Computed values

When SnSi2O6 (C222) (+1% uniaxial strain along [010]) is calculated with PBEsol, the mean atomic volume is 16 Å3/atom.
When ZnAuAlO4 (R3m) is calculated with PET-OMat-S (machine-learned potential), the mean atomic volume is 12 Å3/atom.
We ran optB88-vdW on trigonal Ga₂NAs (P3m1) and found that its mean atomic volume is 17 Å3/atom.
We ran PBE on anti-NiAs-type niobium mononitride and found that its mean atomic volume is 11 Å3/atom. Experimentally, it has a volume of 10.55 Å³/atom (diffraction).